PET-OMAD-S (machine-learned potential) predicts that Mg3SiGe (Pmc21, #26) has a volume of 19.3 Å^3/atom.

PET-OMat-S (machine-learned potential) gives ordered Mo0.5W0.5Pt2 (Pmmn, #59) a volume of 15.4 Å^3/atom.

r2SCAN gives intermetallic Cu5Sn (R32, #155) a volume of 13.2 Å^3/atom.

PBEsol gives intermetallic RhCu2Al3 (P4/mmm, #123) a volume of 13.0 Å^3/atom.

PET-MAD-S 1.6 (machine-learned potential) predicts that Pb3S2Se (P21/m) has a volume of 27.7 Å^3/atom.

In experiments on SrRuO3 (Pnma), the volume is 12.08 Å³/atom (diffraction). PBEsol gives monostrontium ruthenate (SrRuO3) (R-3m, #166) a volume of 12.6 Å^3/atom.

MACE-MPA-0 (machine-learned potential) gives Ba4SrAu (P21/m) a volume of 52.9 Å^3/atom.

PET-MAD-S 1.6 (machine-learned potential) predicts that intermetallic Ta6PdRhPt4 (I4/mmm, #139) has a volume of 16.0 Å^3/atom.

PET-OMat-S (machine-learned potential) predicts that intermetallic Fe2PtPd (P4/mmm, #123) has a volume of 13.0 Å^3/atom.

r2SCAN gives Nb2Si2BiSb (P4mm) a volume of 18.9 Å^3/atom.

PET-OMAD-S (machine-learned potential) gives ordered Ga0.75Al0.25P0.25As0.75 (P3m1, #156) a volume of 22.1 Å^3/atom.

PBEsol gives Ti6C3N2 (C2/m, #12) a volume of 10.6 Å^3/atom.